Within HSE06, lithium thallium selenide (LiTlSe) (#129) is found to have a computed VBM–CBM gap of 1.20 eV.

Hf2Ag2Au (Cmcm) was studied in r2SCAN, where its computed VBM–CBM gap equals 0.00 eV.

chalcopyrite silver aluminium selenide was studied in r2SCAN, where its computed VBM–CBM gap equals 1.79 eV. Experimentally, it has a band gap of 2.55 eV (chalcopyrite).

Within DD-r2SCANH with spin-orbit coupling, CsLiCdTe2 (I-4m2) is found to have a computed VBM–CBM gap of 2.77 eV.

copper cadmium gallium telluride (CuCd2GaTe4) (#121) was studied in r2SCAN, where its computed VBM–CBM gap equals 0.76 eV.

tin telluride (Sn3Te) (#123) was studied in r2SCAN+rVV10, where its computed VBM–CBM gap equals 0.00 eV.

Within r2SCAN, neodymium nickel antimonide (NdNi2Sb2) (#129) (remark: 4f levels left out) is found to have a computed VBM–CBM gap of 0.00 eV.

Within HSE06, barium zirconium nitride (BaZrN2) (#129) is found to have a computed VBM–CBM gap of 2.07 eV. Experiment gives BaZrN2 (P4/nmm) a band gap of 1.97 eV (polycrystal, optical absorption edge).

Al2MgSiN4 (#121) was studied in r2SCAN, where its computed VBM–CBM gap equals 3.81 eV.

Within DD-r2SCANH with spin-orbit coupling, strontium thioaluminate (#66) is found to have a computed VBM–CBM gap of 5.84 eV.

Within HSE06, MnLi2SiS4 (#82) is found to have a computed VBM–CBM gap of 3.86 eV.

Within DD-r2SCANH with spin-orbit coupling, barium tetratitanate (#59) is found to have a computed VBM–CBM gap of 4.95 eV. When BaTi4O9 (Pmmn) is measured, the band gap is 3.7 eV.

magnesium vanadium oxide (Mg2VO3) (#164) was studied in HSE06, where its computed VBM–CBM gap equals 3.26 eV.

antifluorite sodium oxide was studied in HSEsol, where its computed VBM–CBM gap equals 3.53 eV.

Within HSE06, scandium indium sulfide (ScInS3) (#141) is found to have a computed VBM–CBM gap of 2.43 eV.

Within HSE06, silver zinc indium telluride (AgZnInTe3) (#21) is found to have a computed VBM–CBM gap of 0.98 eV.

Within HSE06+D3, AuSb4Te7 (#164) is found to have a computed VBM–CBM gap of 0.00 eV.

Within r2SCAN, α-strontium metatantalate is found to have a computed VBM–CBM gap of 3.83 eV. When it is measured, the band gap is 4.4 eV (orthorhombic).

Within HSE06, lithium hafnium phosphide (Li2HfP2) (#164) is found to have a computed VBM–CBM gap of 0.13 eV.

Within DD-r2SCANH with spin-orbit coupling, delafossite copper tantalum nitride (#166) is found to have a computed VBM–CBM gap of 1.14 eV. Experiment gives it a band gap of 1.5 eV (delafossite, powder, diffuse reflectance).

Within HSE06, SrNb2O6 (P21/c) is found to have a computed VBM–CBM gap of 4.53 eV. When it is measured, the band gap is 4.18 eV (powder, UV-vis diffuse reflectance absorption edge).

Within HSE06, indium tin antimonide (InSn2Sb) (#122) is found to have a computed VBM–CBM gap of 0.00 eV.

CdZn3O4 (P-43m) was studied in HSE06, where its computed VBM–CBM gap equals 1.92 eV. In experiments on CdZn3O4 (alloy, P63mc), the band gap is 2.46 eV (film, near-band-edge luminescence).

Within r2SCAN, CuTaS3 (Pnma) is found to have a computed VBM–CBM gap of 0.61 eV. Experiment gives it an optical gap of 1.0 eV (roughly, at an unstated temperature, by diffuse reflectance, on a powder).

BeLi2SiS4 (#82) was studied in HSE06, where its computed VBM–CBM gap equals 4.20 eV.

Y2MnFeO6 (P21/c) was studied in r2SCAN, where its computed VBM–CBM gap equals 0.00 eV.

Within HSE06, monoclinic iron(III) sulfate is found to have a computed VBM–CBM gap of 3.68 eV.

Within HSE06+D3, AlZnSbTe (#160) is found to have a computed VBM–CBM gap of 2.16 eV.

CaBr2·2H2O (#60) was studied in HSE06, where its computed VBM–CBM gap equals 5.94 eV.

Within HSE06, bismuth scandium selenide (BiScSe) (#129) is found to have a computed VBM–CBM gap of 0.00 eV.

Within r2SCAN, A15 Nb3Ge (Pm-3n) is found to have a computed VBM–CBM gap of 0.00 eV. In experiments on Nb3Ge (Pm-3n), the band gap is 0 eV (a metal, no gap).

RbTlO2 (R-3m) was studied in HSE06, where its computed VBM–CBM gap equals 2.04 eV.